Simulation summary

rhombohedral Ir3O8W in R-3, rhombohedral, biaxially strained by -1.2% in the (0001) plane / PET-OMAD-S (machine-learned potential) / V/N 10 Å^3/atom
orthorhombic GeO8Zr3 in Pmmm, orthorhombic, uniaxially strained by +2% along [010] / DFT-PBE / V/N 13 Å^3/atom [experiment: unstrained GeO8Zr3 (I-42m): volume = 10.91 Å³/atom (diffraction)]
tetragonal ordered Cs0.5Rb0.5F in P4/mmm, tetragonal / PBE+D3(BJ) / V/N 23 Å^3/atom
Pt in Fm-3m / EAM (force field) / V/N 16 Å^3/atom [experiment: volume = 15.09 Å³/atom (diffraction)]
monoclinic ordered Sn0.375Si0.625 in Cm, monoclinic / DFT-PBEsol / V/N 25 Å^3/atom
hexagonal ReS4Ta in P-6m2, hexagonal / PBE+D3(BJ) / V/N 18 Å^3/atom
CuPt-ordered GaAs0.5Sb0.5 / DFT-PBE / V/N 27 Å^3/atom
B2 AlNi / DFT (LDA) / V/N 11 Å^3/atom [experiment: volume = 11.96 Å³/atom (diffraction)]
rhombohedral ordered Cd0.5Zn0.5SnO3 in R3, rhombohedral, uniaxially strained by -1% along [11-20] / DFT (LDA) / V/N 12 Å^3/atom
hexagonal CO2 in P6222, hexagonal, 3 GPa / DFT-r2SCAN / V/N 8 Å^3/atom [experiment: CO2 (Pa-3) at ambient pressure: volume = 14.82 Å³/atom (150 K, diffraction)]
tetragonal HgSSnTe in P4/mmm, tetragonal, 1.5 GPa / DFT-PBE / V/N 27 Å^3/atom
rutile F2Ni in P42/mnm, tetragonal, biaxially strained by +1.6% in the (001) plane / PET-OMat-S (machine-learned potential) / V/N 12 Å^3/atom [experiment: unstrained F2Ni (P42/mnm): volume = 11.11 Å³/atom (diffraction)]
HfZrTi2O8 in P2 / DFT-PBEsol / V/N 13 Å^3/atom
orthorhombic ordered Na0.5Li0.5TaO3 in Pmm2, orthorhombic / DFT-PBEsol / V/N 12 Å^3/atom
AlP in P63/mmc, at 3 GPa / DFT (LDA) / V/N 20 Å^3/atom
orthorhombic Ag3CdSnZn3 in Pmm2, orthorhombic, biaxially strained by +1.6% in the (100) plane / DFT-PBEsol / V/N 18 Å^3/atom